Simulation summary

When the (0 1 0) Cu2S6Zn surface in Pnnm, orthorhombic is calculated with r2SCAN+rVV10, the vacuum work function is 5.25 eV.
When TbBO3 in C2/c is calculated with r²SCAN, the volume is 11.0 Å^3/atom.
As measured, O3SnTi (R-3) has a band gap of 1.82 eV (powder, diffuse reflectance). When O3SnTi in R3m, rhombohedral is calculated with HSE, the calculated direct gap E_g^dir is 2.89 eV, the calculated fundamental gap including spin–orbit effects is 2.71 eV, the density is 5.67 g/cm³ and the energy relative to the most stable decomposition products is 137 meV per atom.
We ran HSE on CsSn3SiB7N7F11 in P1 and found that its high-frequency dielectric constant is 2.51, its frequency of the softest optical mode at the Brillouin-zone center is 3 cm^-1 and its ω_max(Γ) with LO–TO splitting is 1550 cm^-1.
When Ag5CTi2 in P-3m1, trigonal is calculated with r²SCAN, the formation enthalpy is -0.26 eV/atom.
When ScZrTiB6 in P-6m2 is calculated with r²SCAN, the density is 4.77 g/cm³, the energy relative to the most stable decomposition products is 23 meV per atom, the cohesive energy is 6.74 eV/atom and the DOS at E_F is 0.18 per eV per atom.
When Mo3S4 in R-3 is calculated with anisotropic Eliashberg theory in r2SCAN, the anisotropic Migdal–Eliashberg critical temperature T_c (r²SCAN, SOC-corrected where applicable) is 16.2 K.
We ran Boltzmann equation in the hybrid HSE06 on BiGaMnO5 in Pbam, orthorhombic (temperature: 300) and found that its average phonon linewidth as a percentage of frequency at 300 K from a BTE calculation at the HSE06 level is 2.81 % and its relative coherence contribution to the lattice thermal conductivity at 300 K (BTE, HSE06) is 19.97 %.
We ran r2SCAN+rVV10 on Al2Ca3GaGe3KO14 in Cm, monoclinic and found that its elastic shear modulus is 44 GPa and its E is 113 GPa.
We ran r²SCAN on NaYB8 in Cmmm and found that its net magnetic moment μ is 0.00 μB per atom.
We ran HSE on GeSi in P63mc, hexagonal (temperature: 300) and found that its κ_ph at 300 K along the most thermally conductive direction, from the BTE at the HSE06 level is 108.45 W/mK, its average isotopically pure lattice thermal conductivity at 300 K (BTE, HSE06) is 146.16 W/mK, its proportion of heat-carrying phonon scattering due to 4-phonon interactions at 300 K (Peierls-Boltzmann equation, HSE06 hybrid functional) is 10.3 %, its phonon mean free path at 50% cumulative lattice thermal conductivity at 300 K (BTE, HSE06) is 809.5 nm, its a-axis lattice thermal conductivity at 300 K (BTE, HSE06) is 108.45 W/mK and its HSE06 phonon thermal conductivity in the b direction at 300 K from Boltzmann transport theory is 108.45 W/mK.
When As6CoOs2 in P-1, triclinic (gap: HSE06, wavelength: 248, thickness: 500) is calculated with r²SCAN, the calculated E_P at the smallest direct gap is 0.20 eV.
When GeSnTe2 in R3m, rhombohedral is calculated with r2SCAN+rVV10, the volume is 29.5 Å^3/atom.
We ran r²SCAN on LiTa8W4N16 in P4/mmm and found that its net magnetic moment μ is 0.00 μB per atom.
We ran HSE on ClGeI in Pnma, orthorhombic and found that its calculated band gap E_g is 3.27 eV.
When SSiY in P3m1, trigonal is calculated with GGA-PBEsol, the bulk elastic modulus is 99 GPa.
We ran Boltzmann equation in r2SCAN on ScCuZnP2 in P3m1 (temperature: 300) and found that its mean ratio of phonon line width to phonon frequency at 300 K (DFT-BTE, r2SCAN) is 2.30 % and its wave-like tunneling fraction of the lattice thermal conductivity at 300 K from the Boltzmann transport equation with r2SCAN is 2.73 %.
When Hg3W4Mo2Se12 in C2/m is calculated with r2SCAN+rVV10, the formation enthalpy is -0.55 eV/atom.
When BCuS2 in I-42d, tetragonal is calculated with r²SCAN, the bulk elastic modulus is 123 GPa.
When CHf4N3 in R-3m, rhombohedral is calculated with GGA-PBEsol, the density is 13.70 g/cm³, the energy relative to the most stable decomposition products is 16 meV per atom and the DOS at E_F is 0.27 per eV per atom.
We ran Meep, on r2SCAN with the gap of HSE06 on PSnTe3 in R-3, rhombohedral and found that its extinction ratio of the wire-grid polariser at a wavelength of 365 nm is 41.3 dB and its transmission of the wire grid at 365 nm is 63 %.
When La3Ga5O12 (lanthanum gallium garnet) in Ia-3d, cubic is calculated with r²SCAN, the density is 6.26 g/cm³, the energy relative to the most stable decomposition products is -1 meV per atom and the cohesive energy is 5.75 eV/atom.
When H7LiMg2Ru in P63/mmc, hexagonal is calculated with r2SCAN+rVV10, the formation enthalpy is -0.42 eV/atom.
When RuSc2Zn3 in R-3m, rhombohedral is calculated with r²SCAN, the density is 6.62 g/cm³, the energy relative to the most stable decomposition products is 6 meV per atom and the DOS at E_F is 0.55 per eV per atom.
When Mg2Sn2AsP3 in C2 is calculated with Boltzmann equation in r2SCAN+rVV10, the relative coherence contribution to the lattice thermal conductivity at 300 K (dispersion-corrected r2SCAN) is 1.00 %, the ratio of maximum to minimum directional lattice thermal conductivity at 300 K from the Boltzmann transport equation with the r2SCAN functional is 1.26, the minimum over directions of the lattice thermal conductivity κ_l at 300 K from r2SCAN Boltzmann transport is 12.76 W/mK, the r2SCAN+vdW average phonon linewidth-to-frequency ratio at 300 K is 0.8 % and the average κ_L at 300 K (BTE, r2SCAN) is 14.25 W/mK.
When Sr2GeI2 in P21/m is calculated with r2SCAN+rVV10, the net magnetic moment μ is 0.00 μB per atom.
We ran an optimally tuned hybrid (PBE-based, with a spin-orbit correction) on LuO4Y in Cm, monoclinic and found that its min. direct gap minus E_g (optimally tuned hybrid DFT) is 0.16 eV.
We ran Boltzmann equation in r2SCAN on CuSi2O5 in Pnnm (temperature: 300) and found that its mean ratio of phonon line width to phonon frequency at 300 K (DFT-BTE, r2SCAN) is 1.93 % and its wave-like tunneling fraction of the lattice thermal conductivity at 300 K from the Boltzmann transport equation with r2SCAN is 8.99 %.
We ran r²SCAN on Sc4Ga4Ti7GeNb4Sb4O48 in Cm and found that its density is 5.24 g/cm³ and its energy relative to the most stable decomposition products is 39 meV per atom.
When GeMg2S4 in Imma, orthorhombic is calculated with r2SCAN+rVV10, the bulk elastic modulus is 73 GPa.
When tetragonal triiron boride in I-4, tetragonal is calculated with r²SCAN, the volume is 9.8 Å^3/atom.
When Mo2O7Si2 in P-31m, trigonal is calculated with r2SCANh, the net magnetic moment μ is 0.00 μB per atom.